Calculated properties

- monoclinic Al₅InN₆ (Pm): LDA (remark: doubtful: it includes the strain energy of another functional's geometry) heat of formation -1.37 eV per atom
- trigonal As₅Ga₆P (P3m1): MACE-MPA-0+D3(BJ) (machine-learned potential) heat of formation -0.33 eV per atom
- β-strontium disilicide (I4₁/amd): r2SCAN+D4 (remark: doubtful: it includes the strain energy of another functional's geometry) heat of formation -0.41 eV per atom [experiment: formation enthalpy -120.9 kJ/mol, or -0.4177 eV/atom (298 K, Knudsen effusion mass spectrometry and weight loss)]
- CuAg3Cl4 (P-43m): PBEsol heat of formation -0.40 eV per atom
- monoclinic CdISb₃Zn (Cc): LDA heat of formation -0.19 eV per atom
- molybdenum(VI) oxide-II, 2D form, 1L nanosheet: WC (remark: doubtful: it includes the strain energy of another functional's geometry) heat of formation -1.94 eV per atom
- orthorhombic CsRbSe₃ (Cmc2₁): PBE heat of formation -0.82 eV per atom
- rhombohedral ReSTe (R3m): PET-MAD-S 1.6 (machine-learned potential) (remark: doubtful: it includes the strain energy of another functional's geometry) heat of formation 0.05 eV per atom
- TiWMo2Al12 (P-1): PBE heat of formation -0.29 eV per atom
- In2PAs (I-42d): r²SCAN heat of formation -0.38 eV per atom
- tetragonal FeNi₄Pt₃ (I4/mmm): PBEsol heat of formation -0.11 eV per atom
- monoclinic HfSe₈Ta₂Zr (P2/m): rev-vdW-DF2 heat of formation -1.05 eV per atom
- Ta2Mo2O11 (R-3m): LDA (remark: doubtful: it includes the strain energy of another functional's geometry) heat of formation -2.68 eV per atom
- monoclinic S₃Se₅Sn₄ (Pm), 2D form, 1L nanosheet: PBE+D3(BJ) heat of formation -0.35 eV per atom
- S₃Se₅Ta₄, 2D form: PBE (remark: doubtful: it includes the strain energy of another functional's geometry) heat of formation -0.89 eV per atom
- In2AlSbAs2 (P3m1): MACE-MPA-0 (machine-learned potential) heat of formation -0.21 eV per atom